{"compound": "cubic AlP", "method": "HSE03", "computed lowest direct bandgap [eV]": 3.938, "experiment": "smallest direct gap = 3.62 eV"}
{"compound": "α-SnO", "space_group": "P4/nmm, tetragonal", "system": "2D slab, 4-layer-thick film", "method": "DFT-PBEsol", "computed lowest direct bandgap [eV]": 1.697, "experiment": "bulk SnO (P4/nmm): smallest direct gap = 2.27 eV"}
{"compound": "ordered Sn₀.₅Ge₀.₅O₂ (001)", "space_group": "P-42₁m, tetragonal", "system": "slab thickness = 18.3 Å", "method": "PBE0@PBE", "computed lowest direct bandgap [eV]": 2.534}
{"compound": "PdPtCl₄", "space_group": "Pc, monoclinic", "method": "DFT (LDA)", "computed lowest direct bandgap [eV]": 0.991}
{"compound": "epsilon-FeSi", "space_group": "P2₁3, cubic", "method": "DFT-HSE06", "remark": "doubtful: the step to a band edge, which was taken from another method's bands, may not hold here", "computed lowest direct bandgap [eV]": 1.424, "experiment": "smallest direct gap = 0.07 eV (cubic FeSi (B20), single crystal, 7 K, spectroscopic ellipsometry)"}
{"compound": "Bi3SbTe6", "space_group": "Cm", "system": "sheet, 1 layer", "method": "r²SCAN+rVV10", "computed lowest direct bandgap [eV]": 1.335}
{"compound": "orthorhombic CaH₂ (010)", "system": "slab thickness = 5.3 Å", "method": "DFT-PBE", "computed lowest direct bandgap [eV]": 3.334}
{"compound": "4H-SnS₂", "space_group": "P6₃mc, hexagonal", "system": "2D slab, 3-layer-thick film", "method": "HSE06@PBE", "computed lowest direct bandgap [eV]": 2.373, "experiment": "bulk SnS2 (CdI2 type, P-3m1): smallest direct gap = 2.88 eV (single crystal, forbidden direct transitions, optical absorption)"}
{"compound": "ordered W₀.₅Mo₀.₅Se₂", "space_group": "Pmmn, orthorhombic", "system": "2D slab, 1 monolayer", "method": "DFT-HSE06", "computed lowest direct bandgap [eV]": 2.059, "experiment": "bulk W0.5Mo0.5Se2 (alloy, P63/mmc): smallest direct gap = 1.6 eV (80 K, reflectance)"}
{"compound": "CdTe (110)", "system": "slab thickness = 7.0 Å", "method": "PBE0@PBE", "computed lowest direct bandgap [eV]": 2.849, "experiment": "bulk CdTe (cubic, F-43m): band gap = 1.45 eV"}
{"compound": "ordered Sn₀.₅Si₀.₅O₂ (100)", "space_group": "P-42₁m, tetragonal", "system": "slab thickness = 6.8 Å", "method": "GLLB-SC", "computed lowest direct bandgap [eV]": 4.520}
{"compound": "Ga₂AlAs₂Sb", "space_group": "I-4m2, tetragonal", "method": "HSE06@PBE", "computed lowest direct bandgap [eV]": 0.800}
{"compound": "CdBiS₂Br (010)", "space_group": "C2/m, monoclinic", "system": "slab thickness = 4.0 Å", "method": "DFT-PBEsol", "computed lowest direct bandgap [eV]": 2.324}
{"compound": "Hf2TiS6", "space_group": "C2/m", "system": "sheet, 1 layer", "method": "rev-vdW-DF2", "computed lowest direct bandgap [eV]": 0.563}
{"compound": "CsSbO₂ (001)", "space_group": "C2/c, monoclinic", "system": "slab thickness = 9.4 Å", "method": "HSE06@PBE", "computed lowest direct bandgap [eV]": 3.493}
{"compound": "ordered Si₀.₅Ge₀.₅", "space_group": "I-4m2, tetragonal", "method": "DFT-PBEsol", "computed lowest direct bandgap [eV]": 0.464}
{"compound": "Bi₃SbS₂Te₄ (010)", "space_group": "Cm, monoclinic", "system": "slab thickness = 4.2 Å", "method": "PBE+D4", "computed lowest direct bandgap [eV]": 1.157}
{"compound": "ordered Cd₀.₅Hg₀.₅Te", "system": "(11-20)-cut slab, ~7 Å slab cut parallel to the {110} planes of the cubic parent structure", "method": "HSE06@PBE", "computed lowest direct bandgap [eV]": 1.609}
{"compound": "LuF₃ (10-10)", "space_group": "P-3m1, trigonal", "system": "slab thickness = 6.6 Å", "method": "DFT-PBEsol", "remark": "doubtful", "computed lowest direct bandgap [eV]": 7.247}
{"compound": "BiSb₃S₃Te₃", "space_group": "Cm, monoclinic", "method": "PBE+D3(BJ)", "computed lowest direct bandgap [eV]": 0.386}
{"compound": "ordered InSe₀.₅S₀.₅ (100)", "space_group": "Pmn2₁, orthorhombic", "system": "slab thickness = 4.1 Å", "method": "PBE0@PBE", "computed lowest direct bandgap [eV]": 2.573}
{"compound": "MgZnO2", "space_group": "P3m1", "method": "DFT (LDA)", "computed lowest direct bandgap [eV]": 1.613, "experiment": "MgZnO2 (alloy, P63mc): band gap = 4.5 eV (film)"}
{"compound": "zinc-blende CdSe", "space_group": "F-43m", "system": "(110) surface, 4.4 Å film", "method": "HSE06@PBE", "computed lowest direct bandgap [eV]": 2.655, "experiment": "bulk CdSe (sphalerite, F-43m): band gap = 1.7 eV (300 K, direct)"}
{"compound": "rock salt YN", "method": "HSE06@PBE", "computed lowest direct bandgap [eV]": 1.705, "experiment": "smallest direct gap = 1.45 eV (powder, optical absorption edge)"}